Computed values

HISS+SOC predicts that BaCaSi [Pnma] has a computed energy gap of 0.8 eV. N12-SX gives the (010) surface of iridium(III) sulfide [Pbcn] (d_slab = 6.0 Å) (remark: doubtful: the run may have ended in a false, metastable or unconverged electronic or spin state) a computed energy gap of 0.0 eV. PBEsol gives BaCaPdO3 [C2/c] a computed energy gap of 0.0 eV. HSE06 gives a slab model of the (100) surface of Ta4WC5 (~14 Å slab cut parallel to {211} of the cubic parent structure, with V occupying the outermost Ta sites) a computed energy gap of 0.0 eV. r2SCAN predicts that Ca3SbBr3 [Pm-3m] has a computed energy gap of 2.0 eV. HSE06 gives the (11-20) surface of Nb3MoAl2C2 [P3m1] (6.1 Å film) a computed energy gap of 0.0 eV. GLLB-SC gives low-cristobalite aluminum phosphate a computed energy gap of 10.0 eV. In the lab, AlPO4 (phase not stated) shows an optical gap of 8.1 eV. HISS predicts that the (100) surface of TlHBr2 [I4/mcm] (d_slab = 7.3 Å) has a computed energy gap of 4.1 eV. HSE06 gives the (001) surface of CsAuSe3 [C2/c] (d_slab = 10.6 Å) a computed energy gap of 2.4 eV. TM predicts that a slab model of the (001) surface of Tl2ZrBr6 (about 12 Å thick, orientation given in the ordered crystal's axes, with chlorine in place of the outermost bromine) has a computed energy gap of 2.6 eV. SCAN+rVV10 gives a slab model of the (0001) surface of Pt3Zn2 (~11 Å slab cut parallel to {111} of the cubic parent structure, with Ir occupying the outermost Pt sites) a computed energy gap of 0.0 eV. r²SCAN0 gives SiP [Pnnm] a computed energy gap of 2.1 eV. As measured, SiP (Cmc21) has a band gap of 1.71 eV. HSE06+D3 predicts that a nanosheet of CuC3NH4I [P-1] (thickness of 2 layers) has a computed energy gap of 2.0 eV. WC gives the (0001) surface of Mg2Ga [P63/mmc] (21.6 Å film) a computed energy gap of 0.0 eV. PBEsol gives the (11-20) surface of B5P2AsSb2 [R3m] (d_slab = 6.9 Å) a computed energy gap of 0.3 eV. DD-RSH-CAM gives Li2SiS3 [Cmc21] a computed energy gap of 4.9 eV. PBEsol predicts that zinc selenide [Pmmn] has a computed energy gap of 1.2 eV. As measured, ZnSe (phase not stated) has a band gap of 2.8 eV (77 K). PBEsol gives TaVIrCo2 [Cmmm] a computed energy gap of 0.0 eV. TM predicts that La2PtPdAsP [Cm] has a computed energy gap of 0.0 eV. r2SCAN predicts that the (010) surface of Cd4S3Se [C2/m] (7.7 Å film) has a computed energy gap of 0.6 eV. HISS predicts that MgHN [Ama2] has a computed energy gap of 4.8 eV. AM05 gives the (110) surface of Fe6PtPdNi2 [P4mm] (3.7 Å film) a computed energy gap of 0.0 eV. PBEsol predicts that the (110) surface of TaPtAl [F-43m] (6.4 Å film) has a computed energy gap of 0.0 eV. HSE06 predicts that the (100) surface of EuGa4 [I4/mmm] (d_slab = 8.6 Å) has a computed energy gap of 0.0 eV. HISS predicts that the (100) surface of In2GaPSb2 [I-4m2] (4.4 Å film) has a computed energy gap of 1.5 eV. BEEF-vdW gives a nanosheet of TaPtS2Se2 [Cm] (1 ML) a computed energy gap of 0.0 eV. HSE06 gives the (110) surface of lautite (CuAsS) (d_slab = 7.1 Å) (remark: doubtful) a computed energy gap of 0.4 eV. r2SCAN predicts that the (110) surface of MgHfZrPd [P4mm] (d_slab = 13.8 Å) has a computed energy gap of 0.0 eV. r²SCAN+D4 predicts that Sr4CaO5 [I4/m] has a computed energy gap of 3.9 eV. HSEsol predicts that Ni2Sn2Sb [P21/m] has a computed energy gap of 0.0 eV. HSE06 predicts that Pb5CdS6 [P-3m1] has a computed energy gap of 1.0 eV. HSE06 predicts that the (10-10) surface of ScPd4Ga2Al [R-3m] (d_slab = 3.8 Å) has a computed energy gap of 0.0 eV.